Simulation summary

| Compound | Space group | Case | Method | Remark | Result | experimental value |
|---|---|---|---|---|---|---|
| TiNb₂ZrSi₄ | Pmm2 | - | DFT-PBE | doubtful | longest Si–neighbour distance in the first coordination sphere 3.120 angstrom | - |
| SiC | P6̄m2 | - | MACE-MPA-0 (machine-learned potential) | - | polycrystalline shear modulus in the Voigt-Reuss-Hill approximation 116.0 GPa; aggregate Young's modulus Y (VRH) 273.4 GPa; elastic tensor component C11 348.5 GPa; elastic tensor component C12 116.3 GPa; elastic tensor component C13 -17.29 GPa; elastic tensor component C33 417.9 GPa | SiC (mixed 4H and 6H, P63mc): Young's modulus = 440 GPa (ceramic, 1 wt% C added, 0.22 wt% O in powder, mainly 6H); SiC (phase not stated): shear modulus = 168.3 GPa (298 K, sample density 3.128 g/cm3) |
| GaSc₄Y₃N₈ | Pmmm | - | r2SCAN+D3(BJ) | - | atomic volume 12 Å³/atom | - |
| AlNbHfLu | Pmm2 | - | PET-OMat-S (machine-learned potential) | - | ΔHf 0.0 eV per atom | - |
| Ga₅InP₃As₃ | Cm | - | DFT-r2SCAN | - | atomic volume 23 Å³/atom | - |
| Mo₄S₂Se₃Te₃ | Pm | +1.5% uniaxial deformation along [100] | PBE+D3(BJ) | - | density of electronic states g(E) within roughly 0.4 eV on either side of the Fermi level 0.385 states/eV per atom; E_strain 1.894 meV/atom; uniaxial stress (tension positive) 1.976 GPa | - |
| zincblende BP | F4̄3m | - | PBE0@PBE | - | computed minimum direct band gap 5.029 eV | BP (F-43m): smallest direct gap = 4.25 eV (film, photo- and electroreflectance) |
| NbMnSi₂ | P2₁ | +0.8% uniaxial deformation along [010] | DFT-PBEsol | - | density of electronic states g(E) within roughly 0.2 eV on either side of the Fermi level 0.676 states/eV per atom; spin polarization P close to the Fermi level 0.75 %; largest on-site spin moment 1.073 μB; E_strain 0.784 meV/atom; uniaxial stress (tension positive) 2.225 GPa | - |
| WReS3Se | P3m1 | - | DFT (LDA) | - | net magnetization 0.0 μB per atom | - |
| Pb2ZrTiO6 | P4mm | -3% biaxial strain in the (001) plane, other dimensions held | DFT-PBE | - | nearest-neighbor distance averaged over all atoms 2.022 angstrom; minimum first-shell coordination distance d_min of O 1.757 angstrom; longest O–neighbour distance in the first coordination sphere 2.057 angstrom | - |
| Ta2O5 | Cmmm | started as P2/m | GW (G0W0@PBE) | - | computed minimum direct band gap 4.096 eV | Ta2O5 (Amm2): band gap = 4.0 eV (powder, diffuse reflectance) |
| alpha-KHF2 | I4/mcm | +0.75% uniaxial strain along [110] | DFT-PBEsol | - | E_strain 0.020 meV/atom; uniaxial stress (tension positive) 0.410 GPa | - |
| ZnTaSbO6 | F-43m | - | DFT-PBEsol | - | density 6.514 g/cc; nearest-neighbor distance averaged over all atoms 2.037 angstrom; cell length a 7.793 angstrom; average distance from the Zn site to its 12 nearest neighbors 2.755 angstrom | - |
| beta-Cu₂P₂O₇ | - | - | SevenNet-l3i5 (machine-learned potential) | - | atomic volume 12 Å³/atom | volume = 10.91 Å³/atom (diffraction) |
| AlAgLi₂ | F4̄3m | with the lattice vectors of Li₂AgIn | DFT-PBEsol | - | K0 31 GPa | - |
| HfO₂ | - | freestanding sheet, ε_biax = +1.2% in plane | HSEsol | - | computed bandgap 6.5 eV | - |
| GeBi₃SbS₇ | P3m1 | - | DFT-r2SCAN | - | computed bandgap 0.8 eV | - |
| MoCrN₂ | P3̄m1 | biaxial ε∥ = -0.75%, (112̄0) plane | DFT-PBE | doubtful | atomic volume 9 Å³/atom | - |
| ZrAl₂PbO₆ | R32 | - | MACE-MPA-0 (machine-learned potential) | - | atomic volume 11 Å³/atom | - |
| ordered GeS₀.₂₅Se₀.₇₅ | Pm | - | DFT-PBE | - | computed bandgap 0.8 eV | GeS0.25Se0.75 (alloy, Pnma): band gap = 1.27 eV (nanostructure, diffuse reflectance) |
| NaNO3 | R3m | - | PET-MAD-S 1.6+D3(BJ) (machine-learned potential) | - | atomic volume 12 Å³/atom | NaNO3 (R-3c): volume = 12.48 Å³/atom (293 K, diffraction) |
| V₂WHfO₈ | Cmmm | nonmagnetic calculation | DFT-r2SCAN | doubtful: it includes the strain energy of another functional's geometry | relative energy vs. FM start 713.2 meV per V atom | - |
| Ti6TaVC4 | Cm | at 9 GPa | DFT-PBE | - | longest Ti–neighbour distance in the first coordination sphere 2.108 angstrom; volume change -5.159 % | - |
| NaLaHf2O6 | P4/mmm | - | SevenNet-0 (machine-learned potential) | - | atomic volume 14 Å³/atom | - |
| GeC | P6̄m2 | - | rev-vdW-DF2 | - | ΔHf 1.5 eV per atom | - |
| C40 TaSi₂ | P6₄22 | +3% uniaxial deformation along [11̄00] | DFT-PBE | - | density of electronic states g(E) within roughly 0.2 eV on either side of the Fermi level 0.340 states/eV per atom | - |
| ordered Sn₀.₃Si₀.₇ | R3m | - | DFT-r2SCAN | - | hole eff. mass (directional harmonic avg.) 0.162 mₑ | - |
| TcN | P6₃/mmc | biaxial ε∥ = -1.2%, (0001) plane | DFT-PBE | - | density of electronic states g(E) within roughly 0.2 eV on either side of the Fermi level 0.570 states/eV per atom; mean carrier speed at the Fermi energy 6.000 10⁵ m/s; E_strain 2.735 meV/atom; mean in-plane normal stress in the tension-positive convention -4.599 GPa | - |
| ZrSi | P6₃/mmc | - | DFT-PBEsol | - | cell length a 3.690 angstrom; c lattice constant 6.802 angstrom; density 4.940 g/cc; nearest-neighbor distance averaged over all atoms 2.726 angstrom; minimum first-shell coordination distance d_min of Si 2.726 angstrom; longest Si–neighbour distance in the first coordination sphere 2.726 angstrom | ZrSi (phase not stated): density = 5.5 g/cm³ |
| CsCl-type AlNi | - | - | DFT-PBEsol | - | atomic volume 12 Å³/atom | volume = 11.96 Å³/atom (diffraction) |
| rock-salt AgCl | Fm-3m | -1.5% biaxial strain in the (110) plane | DFT-PBE | - | density 5.445 g/cc; nearest-neighbor distance averaged over all atoms 2.761 angstrom; minimum first-shell coordination distance d_min of Ag 2.761 angstrom; longest Ag–neighbour distance in the first coordination sphere 2.815 angstrom; strain perpendicular to the (110) plane 2.306 % | unstrained AgCl (cerargyrite, Fm-3m): density = 5.55 g/cm³ (298 K) |
| ZnSiN₂ | P6̄m2 | - | DFT-r2SCAN | - | density of electronic states g(E) within roughly 0.2 eV on either side of the Fermi level 0.064 states/eV per atom | - |